Simulation summary

cubic titanium aluminum nitride (TiAl₃N₄) (space group P4̄3m) by rVV10 (remark: doubtful) -> near-EF spin polarization 64.78 %
rhombohedral Zn₂Pb₃S₃Se₂ (space group R3m) by SevenNet-l3i5 (machine-learned potential) -> volume 30.3 A^3/atom
ordered Hf₀.₄Zr₀.₆S₂, 2D sheet, biaxial strain ε∥ = -1.2% by DFT-PBE -> electron affinity (EA) 5.29 eV
B2NP (space group R3m), +3% biaxial strain in the (0001) plane by SevenNet-0 (machine-learned potential) -> strain-induced change in total energy 28.25 meV per atom, mean biaxial stress (tension positive) 15.80 GPa
BeZn3S3Se (space group R3m) by DFT-HSE06 -> theoretical direct band gap 3.112 eV
4H-SiC (space group P6₃mc), under biaxial strain of -0.75% in the (0001) plane by DFT-PBE (remark: without LO-TO splitting) -> maximum zone-center phonon frequency (no LO-TO splitting) 902 cm^-1; vs experiment: unstrained SiC (3C (zinc blende), F-43m): highest zone-centre phonon 797.5 cm⁻¹ (292 K, FTIR reflectance)
monoclinic ordered Sn₀.₇₅Si₀.₂₅O₂ (space group C2/m) by GW (G₀W₀@PBE) -> theoretical direct band gap 2.982 eV
ordered W₀.₅Mo₀.₅S₂, 2D sheet, biaxial strain ε∥ = +0.5% by DFT-r2SCAN -> hole conductivity effective mass (directional harmonic mean) 2.167 mₑ, strain-induced change in total energy 0.709 meV per atom, mean in-plane stress (σxx + σyy)/2 (negative in compression) 0.899 N/m